Crystal & Space group & Case & Theory & Remark & Result & expt. \\
\hline
BaMgOSe & Pm, No. 6 & - & DFT (PBE) & - & enthalpy of formation -2.00 eV/atom & - \\
PtNi3GeSi3 & Pm, No. 6 & +3% uniaxial strain along [100] & DFT (PBEsol) & - & mean density of states in a window of roughly ±0.2 eV centred on E_F 0.311 states/eV per atom; strain energy 4.573 meV atom⁻¹; uniaxial stress (tension positive) 3.548 GPa & - \\
In4Al2P5Sb & Cm, No. 8 & - & DFT (r2SCAN) & - & harmonic mean of the directional hole effective masses 0.208 mₑ & - \\
TaNbV2O10 & Pm, No. 6 & -1% uniaxial strain along [010] & DFT (PBE) & - & harmonic mean of the directional hole effective masses 2.800 mₑ; strain energy 0.901 meV atom⁻¹; uniaxial stress (tension positive) -1.977 GPa & - \\
MgHg2ZnSe4 & C2, No. 5 & - & DFT (PBEsol) & doubtful: the gap is so narrow that the bands may be inverted & electron band mass 0.04 mₑ & - \\
NbSeSCl2 & - & atomically thin sheet, on the lattice of NbSeSBr2 & PBE0@PBE & - & ionisation energy 5.91 eV & - \\
elpasolite cesium silver antimony chloride & - & +2% biaxial strain in the (110) plane & DFT (PBEsol) & without LO-TO splitting & ω_max(Γ) 262 cm⁻¹ & unstrained Cs2AgSbCl6 (Fm-3m): highest zone-centre phonon 288 cm⁻¹ (powder, Raman) \\
CdSe & Fm-3m & started as rocksalt & r²SCAN+D3(BJ) & - & V/N 22.5 A^3/atom & CdSe (P63mc): volume 28.05 Å³/atom (diffraction) \\
Ga5AlP4As2 & Cm & -3% biaxial strain in the (100) plane & GFN1-xTB (tight binding) & - & V/N 21.9 A^3/atom & - \\
BiGaN2 & P3m1, No. 156 & - & DFT-LDA & - & density ρ 8.339 g/cm^3; ⟨d_NN⟩ 2.034 Å; lattice parameter a 3.301 Å; lattice parameter c 6.473 Å; ⟨d⟩ from the Bi site to its 4 NNs 2.402 Å & - \\
YLuRu6C4 & P6/mmm, No. 191 & +0.75% biaxial strain in the (0001) plane & DFT (r2SCAN) & - & mean density of states in a window of roughly ±0.4 eV centred on E_F 0.394 states/eV per atom; strain energy 2.220 meV atom⁻¹; ⟨σ_∥⟩ (tension positive) 3.882 GPa & - \\
AsSbSTe2 & R3m, No. 160 & - & PBE+D3(BJ) & - & V/N 26.5 A^3/atom & - \\
Ca2ScTaO6 & P4/mmm, No. 123 & - & DFT (PBEsol) & - & lowest optical phonon frequency at Γ (imaginary shown as negative) -135.1 cm⁻¹ & - \\
MoReS4 & - & atomically thin sheet & DFT-LDA & - & mean density of states in a window of roughly ±0.2 eV centred on E_F 0.493 states/eV per atom & - \\
PbSnSTe & Pmm2, No. 25 & -3% biaxial strain in the (001) plane & MACE-MPA-0 (machine-learned potential) & - & V/N 30.9 A^3/atom & - \\
SnMgO2 & P4mm, No. 99 & at 2 GPa & PBE0@PBE & - & calculated energy gap 2.68 eV & - \\
orthorhombic sodium tantalate & Pnma, No. 62 & at 4 GPa & DFT (PBEsol) & - & lattice parameter a 5.484 Å; b 7.715 Å; lattice parameter c 5.407 Å; density ρ 7.315 g/cm^3; ⟨d_NN⟩ 2.047 Å; minimum distance from Na to its nearest neighbors 2.340 Å & NaTaO3 (Pnma) at ambient pressure: density 7.127 g/cm³ (single crystal); NaTaO3 (perovskite, Pnma): a = 3.881 Å (pseudocubic one-formula cell, on the paper's own axes) \\
ZrO2 (zirconia) & P42/nmc, No. 137 & - & SCAN & - & calculated smallest valence-to-conduction band gap at the same k-point 4.796 eV & ZrO2 (tetragonal, P42/nmc): smallest direct gap 5.87 eV (film, nanostructure, 5 nm layers in Al2O3 nanolaminate, Al2O3 absorption subtracted, optical transmission and reflection) \\
SnSi2O6 & C2, No. 5 & - & DFT-LDA & - & K_0 39 GPa & - \\
YAlSe3 & Pm-3m, No. 221 & at 2.5 GPa & DFT (PBEsol) & - & V/N 21.9 A^3/atom & - \\
CdHgZnSe3 & P3m1, No. 156 & - & PET-MAD-S 1.6 (machine-learned potential) & without LO-TO splitting & ω_max(Γ) 214 cm⁻¹ & - \\
VS2 (vanadium disulfide) & - & atomically thin sheet, +0.75% uniaxial strain along a shortest lattice vector & DFT (PBEsol) & - & net magnetization 0.27 Bohr magnetons per atom & - \\
In3AlN4 & P3m1, No. 156 & - & DFT-LDA & doubtful: the gap is so narrow that the bands may be inverted & electron band mass 0.05 mₑ & - \\
Ni6CrO8 & R-3m, No. 166 & - & PBE+U & - & lattice parameter a 5.954 Å; lattice parameter c 14.54 Å & - \\